| Compound | Symmetry | System | experimental value | Theory | Volume [Å³ per atom] |
|---|---|---|---|---|---|
| hexagonal Al2CuNi | #187 | - | - | HSE06 hybrid DFT | 13.0 |
| cubic SrGeF6 | #225 | - | - | TM | 18.8 |
| orthorhombic PtIrW2 | #65 | - | - | PET-OMat-S (machine-learned potential) | 15.4 |
| rhombohedral CuIr2Ba | #160 | under biaxial strain of -1.2% in the (0001) plane | - | r2SCAN+SOC | 22.3 |
| tetragonal ZrCdAg2S4 | #121 | under biaxial strain of -0.5% in the (100) plane | - | HSE06 hybrid DFT | 24.8 |
| HfPtAu2 | P4/mmm | - | - | r2SCAN meta-GGA | 17.7 |
| cubic Cu6Mg2C | #225 | - | - | rev-vdW-DF2 | 12.9 |
| monoclinic Ga2S2Se | #9 | under biaxial strain of -1% in the (001) plane | - | Hartree-Fock | 25.3 |
| rhombohedral Ag3LiNa2C6 | #155 | - | - | DFT (PBEsol) | 19.6 |
| Eu2FeH6 | Fm-3m | -1% biaxial strain in the (001) plane | - | r2SCAN meta-GGA | 10.5 |
| trigonal Cu2NaKSe2 | #164 | - | - | HSE06 hybrid DFT | 22.4 |
| trigonal CdZnSrF6 | #149 | under biaxial strain of +1% in the (0001) plane | - | DFT-LDA | 14.5 |
| rhombohedral AlGaN2 | #160 | at 6 GPa | - | DFT-LDA | 10.3 |
| ZrTaIr6 | P4/mmm | - | - | PET-MAD-S 1.6 (machine-learned potential) | 15.1 |
| tetragonal Sn3CuBa | #107 | under biaxial strain of -1% in the (100) plane | - | HSE06 hybrid DFT | 27.1 |
| rhombohedral Cd5SeTe4 | #166 | - | - | SevenNet-0 (machine-learned potential) | 27.9 |
| monoclinic Na2SbInTe4 | #10 | - | - | MACE-MPA-0 (machine-learned potential) | 31.6 |
| monoclinic PdKRb2Cl5F | #8 | - | - | DFT (PBEsol) | 26.6 |
| cubic Ir3W | #221 | - | Ir3W (P63/mmc): volume 14.35 Å³/atom (diffraction) | HISS | 14.1 |
| cubic TiZr3O8 | #215 | under biaxial strain of +1.6% in the (001) plane | - | SevenNet-l3i5 (machine-learned potential) | 11.5 |
| orthorhombic Ga5N4Sb | #44 | - | - | PET-MAD-S 1.6 (machine-learned potential) | 13.8 |
| TaMo2N | Cmmm | - | - | SevenNet-l3i5 (machine-learned potential) | 13.8 |
| trigonal Pd4Se3S5 | #156 | - | - | optB88-vdW | 19.3 |
| ReOs7 | P-6m2 | - | - | SG4 | 14.0 |